Computed values

When MgScS2I (I-4m2) ((001) in-plane biaxial strain of -1.5%) is calculated with r2SCAN, the average volume per atom is 26.5 Å3/atom.

We ran revPBE on Li2CuW2O8 (P-1) and found that its conduction-band effective mass is 1.18 mₑ.

When ScAl2BAs4 (P3m1) is calculated with PBE (remark: doubtful: the gap is so narrow that the bands may be inverted), the conduction-band effective mass is 0.14 mₑ.

We ran PBE on Ca2RuTaO6 (P4/mmm) and found that its average volume per atom is 12.6 Å3/atom.

We ran PBE on Zr2HfTaGe4 (Pmmm) (-0.5% biaxial strain in the (010) plane) and found that its mean density of states in a window of roughly ±0.2 eV centred on E_F is 0.458 states/eV per atom, its energy relative to the unstrained structure is 1.031 meV/atom and its avg. in-plane stress (+ = tension) is -1.637 GPa.

When CrPS4 (C2/m) is measured, the ordered moment is 2.8 μB (for Cr, give or take 0.1, at 3 K, by neutron diffraction, on a powder). We ran r2SCAN on CrPS4 (C2/m) (under biaxial strain of -2.25% in the (001) plane, other dimensions fixed) and found that its maximum site-projected spin moment is 2.731 μB.

When ordered In0.25Ga0.75Te (P3m1) is calculated with LDA (remark: doubtful: it includes the strain energy of another functional's geometry), the formation energy is -0.27 eV atom⁻¹.

We ran r2SCAN on Hf2ZrSiO8 (R3m) (using the Hf2ZrTiO8 cell parameters) and found that its mean nearest-neighbor separation is 2.062 Å and its mean bond length between the Si site and its 8 nearest neighbours is 2.033 Å.

We ran PBE on Hf3VAlSi3 (Pm) (uniaxial strain ∥ [010]: +1.2%) and found that its mean density of states in a window of roughly ±0.2 eV centred on E_F is 0.331 states/eV per atom.

When CaF2-type CoSi2 (at p = 3 GPa) is calculated with r2SCAN, the mean density of states in a window of roughly ±0.2 eV centred on E_F is 0.315 states/eV per atom and the average band velocity magnitude at E_F is 7.993 10⁵ m/s.

When Pb2SiGe3 (P3m1) (+1% biaxial strain in the (0001) plane) is calculated with PBE, the lattice parameter a is 4.376 Å, the c lattice constant is 10.75 Å, the crystal density is 6.149 g/cm^3, the mean nearest-neighbor separation is 2.636 Å, the minimum distance from Pb to its nearest neighbors is 2.727 Å and the distance from lead to the furthest atom in its first coordination sphere is 2.762 Å.

We ran r2SCAN on Hf2W (Cmmm) and found that its calculated band-gap energy is 0.00 eV.

We ran PBE on ScInN2 (P3m1) (-3% biaxial strain in the (0001) plane) and found that its average volume per atom is 14.9 Å3/atom.

When MgCdZn2S4 (P3m1) is calculated with MACE-MPA-0 (machine-learned potential), the average volume per atom is 22.4 Å3/atom.

When IrNiGeSi (Pm) is calculated with PBE, the average volume per atom is 14.4 Å3/atom.

When ordered GeS0.6Se1.4 (P3m1) is calculated with LDA, the mean density of states in a window of roughly ±0.4 eV centred on E_F is 0.304 states/eV per atom.